Q: What does GGA-PBE give for IrRh2 (P-3m1, trigonal) ((0001) in-plane biaxial strain of -1.6%)?
A: The lattice constant a is 2.675 Å, the lattice constant c is 6.729 Å, the density is 15.84 g/cm³, the mean distance to the nearest neighbour is 2.675 Å, the shortest distance from Ir to its first shell of neighbours is 2.675 Å and the longest distance from Ir to its first shell of neighbours is 2.718 Å.

Q: What does mBJ give for ScInGaAlN4 (P1) (P1 order with 56% unlike pairs)?
A: The calculated band gap is 2.83 eV.

Q: What does RPBE give for C15 CaPt2 (Fd-3m, cubic)?
A: The volume is 19.5 Å³/atom.

Q: What does HSE03 give for Al2InN3 (Immm, orthorhombic)?
A: The calculated band gap is 3.55 eV.

Q: What does GGA-PBEsol give for Sb2Se (I4_1/amd, tetragonal)?
A: The volume is 28.0 Å³/atom.

Q: What does revPBE give for titanium monosilicide (Cmmm, orthorhombic)?
A: The volume is 14.8 Å³/atom.

Task: estimate the rVV10 result for PbSnO2 (Cmc2_1, orthorhombic) (1.5 GPa).
Answer: longest distance from O to its first shell of neighbours 2.523 Å and change in volume -3.915 %

Task: estimate the TPSS result for FeBiO3 (R3c, rhombohedral) (remark: not the ground state).
Answer: magnetic moment 0.65 μB/atom
Experiment gives FeBiO3 (perovskite) a saturation moment per atom of 0.01 μB (in a saturating field, 5 K, weak ferromagnetism of canted antiferromagnet, epitaxial film, SQUID magnetometry).

Task: estimate the LDA result for Cu2FeSnS4 (I-42m).
Answer: volume 18.6 Å³/atom
Experimentally, Cu2FeSnS4 (I-42m) has a volume of 19.91 Å³/atom (diffraction).

Q: What does r²SCAN give for rock-salt ZnO (Fm-3m) (remark: doubtful)?
A: The elastic constant C11 is 253.2 GPa, the Poisson's ratio (Hill average) is 0.333 and the longitudinal speed of sound in a polycrystal is 6.391 km/s.
As measured, ZnO (P63mc) has a Poisson's ratio of 0.345 (isotropic average of measured elastic constants). As measured, ZnO (zincite, P63mc) has a longitudinal speed of sound of 6.4 km/s.

Q: What does PBE+D3(BJ) give for InGaSSe (P-6m2, hexagonal)?
A: The lattice constant a is 3.823 Å, the lattice constant c is 16.00 Å, the density is 4.847 g/cm³ and the mean distance to the nearest neighbour is 2.495 Å.

Q: What does GGA-PBE give for Cu6SeS5 (P3m1, trigonal)?
A: The lattice constant a is 3.834 Å, the lattice constant c is 16.72 Å, the density is 4.839 g/cm³, the mean distance to the nearest neighbour is 2.242 Å, the shortest distance from Cu to its first shell of neighbours is 2.214 Å and the longest distance from Cu to its first shell of neighbours is 2.387 Å.

Task: estimate the r²SCAN result for RuGe (F-43m, cubic).
Answer: volume 20.1 Å³/atom

Task: estimate the GGA-PBEsol result for TiTa (Cmmm, orthorhombic) (uniaxially strained by -2.4% along [100]).
Answer: volume 17.0 Å³/atom

Task: estimate the GGA-PBE result for cubic perovskite silver tantalate.
Answer: density 8.822 g/cm³, mean distance to the nearest neighbour 2.159 Å, lattice constant a 3.987 Å and mean distance from the Ag site to its 12 nearest neighbours 2.819 Å
In the lab, AgTaO3 (perovskite type) shows a density of 9.244 g/cm³ (X-ray cell volume).

Q: What does PBE+D3(BJ) give for Bi2Sr2MgCu2O8 (I4/mmm, tetragonal)?
A: The formation energy is -1.64 eV/atom.